| formula | symmetry | case | functional | formation energy [eV per atom] | measured |
|---|---|---|---|---|---|
| orthorhombic LiAsSe$_{2}$ | #62 | - | DFT-r2SCAN | -0.59 | - |
| Co3O2(BO3) | Pbam | - | r²SCAN+rVV10 | -1.64 | - |
| TmPt2In | Fm-3m | - | DFT-PBE | -0.93 | - |
| tetragonal ScCoSn | #131 | - | DFT-r2SCAN | -0.21 | - |
| NaLaAsH | P-6m2 | - | DFT-PBE | -0.70 | - |
| cubic LiMg$_{2}$Tl | #225 | - | DFT-PBE | -0.11 | - |
| monoclinic Na$_{2}$SnGeSe$_{4}$ | #10 | - | r²SCAN+rVV10 | -0.72 | - |
| monoclinic RbB$_{2}$F$_{7}$ | #5 | - | r²SCAN0 | -3.23 | - |
| rhombohedral LiSnF$_{3}$ | #160 | - | rev-vdW-DF2 | -2.64 | - |
| Pm2Nb3O10 | I4/mmm | - | DFT-r2SCAN | -3.10 | - |
| monoclinic ThS$_{2}$O$_{7}$(SO$_{4}$) | #5 | - | r²SCAN+rVV10 | -1.98 | - |
| hexagonal ordered Hf$_{0.75}$Zr$_{0.25}$N | #187 | - | DFT-PBE | -1.71 | - |
| rhombohedral Li$_{2}$CoAlO$_{4}$ | #166 | - | DFT-r2SCAN | -2.36 | - |
| tetragonal LiMg$_{2}$FeO$_{4}$ | #139 | - | r²SCAN+U | -2.50 | - |
| monoclinic KLaP$_{2}$Se$_{6}$ | #4 | - | r²SCAN+rVV10 | -1.01 | - |
| orthorhombic TlInSnS$_{4}$ | #51 | - | DFT-r2SCAN | -0.63 | - |
| rhombohedral MgTiN$_{2}$ | #166 | - | DFT-r2SCAN | -1.58 | - |
| monoclinic RbY$_{2}$Cl$_{7}$ | #12 | NM calculation | DFT-r2SCAN | -2.58 | - |
| NbO2I | Pnma | - | DFT-r2SCAN | -2.21 | - |
| cristobalite-like germanium diselenide | #122 | - | r²SCAN+rVV10 | -0.30 | GeSe2 (P21/c): formation enthalpy -102 kJ/mol, or -0.353 eV per atom (by combustion calorimetry in fluorine) |
| orthorhombic ScMnFe | #74 | - | DFT-r2SCAN | -0.06 | - |
| tetragonal BaMgSi | #129 | - | DFT-PBE | -0.41 | - |
| K4BaO3 | Imm2 | - | DFT-HSE06 | -1.35 | - |
| rhombohedral Sr$_{3}$LaN$_{6}$ | #161 | - | DFT-r2SCAN | -0.69 | - |
| orthorhombic K$_{2}$VAsO$_{5}$ | #28 | - | DFT-r2SCAN | -2.12 | - |
| YCu2O4 | I41/a | - | DFT-r2SCAN | -1.91 | - |
| honeycomb Li$_{3}$Co$_{2}$SbO$_{6}$ | - | - | r²SCAN+U | -1.83 | - |
| LaN | Pnma | - | optB88-vdW | -1.53 | LaN (Fm-3m): formation enthalpy -72 kcal/mol, or -1.56 eV/atom (298 K) |
| Ti2NiIr | Fm-3m | - | DFT-r2SCAN | -0.67 | - |
| orthorhombic K$_{4}$Li$_{2}$TlP$_{3}$ | #42 | - | r²SCAN+rVV10 | -0.47 | - |
| monoclinic Ba$_{4}$Fe$_{2}$Po$_{2}$O$_{11}$ | #8 | - | DFT-r2SCAN | -2.10 | - |
| monoclinic CuPd$_{2}$Cl$_{6}$ | #14 | - | r²SCAN+rVV10 | -0.72 | - |